Calculated properties

Calculations on IrBiP [#14] with r2SCAN yield a bulk-to-shear modulus ratio of 1.61, a P-wave velocity VP of 4.66 km/s, a speed of sound (transverse waves) of 2.71 km/s, a Debye velocity of 3.01 km/s, a Debye temperature θD of 331 K and a minimum lattice thermal conductivity κ_min of 0.76 W/m-K.
With r2SCAN+rVV10, we obtain for NaBaGaSe3 [#62] a volume per atom of 28 Å³/atom. Experimentally, NaBaGaSe3 (Pnma) has a volume of 28.08 Å³/atom (296 K, diffraction).